{"formula": "SnO₂", "sg": "P4₂/nmc, #137", "xc": "revPBE", "lowest zone-center optical phonon frequency (negative if imaginary) [cm-1]": 52.83}
{"formula": "MgSiO₃", "sg": "Imm2, #44", "case": "started as Imm2", "xc": "DFT (PBEsol)", "lowest zone-center optical phonon frequency (negative if imaginary) [cm-1]": 175.3, "ε_∞ (isotropic average)": 3.343, "n_∞ (orientational average)": 1.828, "lab value": "MgSiO3 (Pbca): electronic permittivity = 2.66 (along c, 60 K, polarised infrared reflectance); MgSiO3 (enstatite): refractive index = 1.65 (approximate average index)"}
{"formula": "Ni₃Sb", "sg": "Pm3̄m, #221", "xc": "DFT (PBEsol)", "lowest zone-center optical phonon frequency (negative if imaginary) [cm-1]": 149.6}
{"formula": "WSSe", "sg": "P3̄m1, #164", "case": "-1.5% uniaxial strain along [11-20]", "xc": "CHGNet 0.3.0+D3(BJ) (machine-learned potential)", "lowest zone-center optical phonon frequency (negative if imaginary) [cm-1]": 18.38}
{"formula": "3C-SiC", "case": "+2% uniaxial strain along [001], other dimensions held", "xc": "DFT (r2SCAN)", "lowest zone-center optical phonon frequency (negative if imaginary) [cm-1]": 779.5}
{"formula": "alpha-GeTe", "sg": "R3m", "case": "+1.5% biaxial strain in the (0001) plane", "xc": "DFT (PBEsol)", "lowest zone-center optical phonon frequency (negative if imaginary) [cm-1]": 57.35}
{"formula": "AgAsO₃", "sg": "R3m, #160", "xc": "DFT (PBE)", "lowest zone-center optical phonon frequency (negative if imaginary) [cm-1]": -116.6}
{"formula": "CrW₂Ta₂Zr", "sg": "C2/m, #12", "xc": "DFT (PBEsol)", "lowest zone-center optical phonon frequency (negative if imaginary) [cm-1]": 95.47}
{"formula": "Al₃In₃Ag₂Co₂", "sg": "Pm, #6", "xc": "PET-OMat-S (machine-learned potential)", "lowest zone-center optical phonon frequency (negative if imaginary) [cm-1]": 50.89}
{"formula": "NbC", "sg": "P6₃/mmc, #194", "xc": "PET-OMAD-S (machine-learned potential)", "lowest zone-center optical phonon frequency (negative if imaginary) [cm-1]": 199.0}
{"formula": "CuScTe₂", "sg": "P3m1, #156", "case": "-1% uniaxial strain along [11-20]", "xc": "DFT (PBE)", "lowest zone-center optical phonon frequency (negative if imaginary) [cm-1]": 66.03}
{"formula": "SnZrS₄", "case": "atomically thin sheet", "xc": "DFT (PBEsol)", "lowest zone-center optical phonon frequency (negative if imaginary) [cm-1]": 29.09}
{"formula": "PbB₂GeO₆", "sg": "R3̄, #148", "xc": "MACE-MPA-0 (machine-learned potential)", "lowest zone-center optical phonon frequency (negative if imaginary) [cm-1]": 78.38}
{"formula": "PtNi5Si3", "sg": "Amm2", "xc": "PET-OMat-S (machine-learned potential)", "remark": "doubtful: it relaxed to a cell whose proportions differ from the given one's by over 8%", "lowest zone-center optical phonon frequency (negative if imaginary) [cm-1]": 109.2}
{"formula": "AlTi₄N₅", "sg": "R3̄m, #166", "xc": "MACE-MPA-0 (machine-learned potential)", "lowest zone-center optical phonon frequency (negative if imaginary) [cm-1]": 112.0}
{"formula": "PtCo₄Si₁₀", "sg": "C2/m, #12", "xc": "MACE-MPA-0 (machine-learned potential)", "lowest zone-center optical phonon frequency (negative if imaginary) [cm-1]": 67.11}
{"formula": "MoWN₂", "sg": "P3̄m1, #164", "xc": "DFT (PBE)", "lowest zone-center optical phonon frequency (negative if imaginary) [cm-1]": 131.8}
{"formula": "RbKSn2O3", "sg": "R-3m", "case": "+1% biaxial strain in the (0001) plane", "xc": "DFT (PBE)", "lowest zone-center optical phonon frequency (negative if imaginary) [cm-1]": -45.47}
{"formula": "ScBN₂", "sg": "R3̄m, #166", "xc": "DFT-LDA", "lowest zone-center optical phonon frequency (negative if imaginary) [cm-1]": -518.9}
{"formula": "Sn₂Cs₂Cl₃Br₃", "sg": "P4̄m2, #115", "xc": "PET-OMat-S (machine-learned potential)", "lowest zone-center optical phonon frequency (negative if imaginary) [cm-1]": -95.35}
{"formula": "ZnCuLi₆", "sg": "P6̄m2, #187", "xc": "PET-OMAD-S (machine-learned potential)", "lowest zone-center optical phonon frequency (negative if imaginary) [cm-1]": 69.38}
{"formula": "Ni₉PdFeMn", "sg": "Amm2, #38", "xc": "PET-OMat-S (machine-learned potential)", "lowest zone-center optical phonon frequency (negative if imaginary) [cm-1]": 97.20}
{"formula": "layered perovskite MoSr₂O₄", "sg": "I4/mmm, #139", "xc": "DFT (PBEsol)", "lowest zone-center optical phonon frequency (negative if imaginary) [cm-1]": 102.2}
{"formula": "ZnCdSeTe", "sg": "R3m, #160", "case": "+0.8% biaxial strain in the (0001) plane", "xc": "Stillinger-Weber (force field)", "lowest zone-center optical phonon frequency (negative if imaginary) [cm-1]": 68.87}
{"formula": "VSc₅N₆", "sg": "P3̄m1, #164", "xc": "PET-OMat-S (machine-learned potential)", "lowest zone-center optical phonon frequency (negative if imaginary) [cm-1]": 109.8}
{"formula": "HfGeO₄", "sg": "P4̄2₁m, #113", "xc": "SevenNet-0 (machine-learned potential)", "lowest zone-center optical phonon frequency (negative if imaginary) [cm-1]": 108.4}
{"formula": "TaScBa₂O₆", "sg": "P4/mmm, #123", "case": "+1.5% uniaxial strain along [100]", "xc": "DFT (PBEsol)", "lowest zone-center optical phonon frequency (negative if imaginary) [cm-1]": -140.3}
{"formula": "Al₂Mo", "sg": "I4/mmm, #139", "xc": "DFT (PBEsol)", "lowest zone-center optical phonon frequency (negative if imaginary) [cm-1]": 245.8}
{"formula": "SnSi₂N₄", "sg": "Imma, #74", "xc": "GFN1-xTB (tight binding)", "lowest zone-center optical phonon frequency (negative if imaginary) [cm-1]": 140.7}
{"formula": "CaRb₂H₄", "sg": "I4/mmm, #139", "case": "-3% biaxial strain in the (110) plane, other dimensions held", "xc": "WC", "lowest zone-center optical phonon frequency (negative if imaginary) [cm-1]": 58.80}
{"formula": "hcp Ag", "sg": "P63/mmc", "xc": "DFT (r2SCAN)", "lowest zone-center optical phonon frequency (negative if imaginary) [cm-1]": 66.90}
{"formula": "TaLuO₄", "sg": "P4̄m2, #115", "xc": "MACE-MPA-0+D3(BJ) (machine-learned potential)", "lowest zone-center optical phonon frequency (negative if imaginary) [cm-1]": -91.90}